Benchmark for Ag2BiO3 (Pnn2)

Volume: calculated: r2SCAN 15.22 Å³/atom; r²SCAN+rVV10 14.98 Å³/atom; HSE06 15.28 Å³/atom | experiment: 15.10 Å³/atom (diffraction)
Band gap: calculated: GW (G₀W₀@r²SCAN) 1.52 eV; HSE06 1.58 eV; DD-r²SCANH with spin-orbit coupling 1.56 eV; r²SCAN+rVV10 1.02 eV; r2SCAN 0.97 eV; an optimally tuned hybrid with spin-orbit coupling 1.51 eV | experiment: 1.25 eV (optical gap, roughly, at an unstated temperature, by spectroscopic ellipsometry, on a polycrystal)